ZnMg2O3 [P-3m1], +1% uniaxial strain along [0001] by PBE => εs 16.0
Al3CrNd2 [P63/mmc] by PBE => enthalpy of formation -0.21 eV per atom
HP3-silicon disulfide, -0.75% biaxial strain in the (001) plane by r²SCAN => E_strain 0.249 meV per atom, average in-plane normal stress (+ tensile, − compressive) -0.192 GPa
PbPd5Si [R3m] by SevenNet-l3i5 (machine-learned potential) => enthalpy of formation -0.32 eV per atom
Cu5Ni4Co [P-6m2], -2.25% biaxial strain in the (0001) plane by PBEsol (remark: doubtful) => average volume per atom 10.4 A^3/atom
AlGaSb2 [P3m1] by PBEsol => calculated E_gap 0.16 eV
PtZrS4, 2D sheet, -1% uniaxial strain in its plane, at right angles to a shortest lattice vector by HSE06@PBE => calculated E_gap 1.42 eV
NiAg [P-6m2] by WC => average electron speed at the Fermi level 2.842 10⁵ m/s, largest on-site spin moment 0.354 Bohr magnetons
TaPb2LaO6 [R-3], +1.2% shear strain between [11-20] and [0001] by SevenNet-l3i5+D3(BJ) (machine-learned potential) => E_strain 0.293 meV per atom, shearing stress (τ) 0.512 GPa
vacancy-ordered double perovskite cesium hexachlorostannate(IV), -1% biaxial strain in the (001) plane by PBE => lowest Γ-point phonon frequency excluding acoustic modes (imaginary reported as negative) 39.13 1/cm, ⟨ε∞⟩ 2.726, static refractive index n(0) averaged over directions 1.651; vs observed: unstrained Cs2SnCl6 (Fm-3m): refractive index = 1.672 (powder, at 589 nm, grain immersion in white light)
Sn3PbO4 [Cm], at 2 GPa by PBEsol => calculated E_gap 1.09 eV
In2PAs [P-4m2] by PBE => ρ 4.972 g/cm³, nearest-neighbor distance averaged over all atoms 2.616 Å, lattice constant a 4.296 Å, c-axis lattice parameter 6.071 Å, smallest separation between any indium atom and another atom 2.601 Å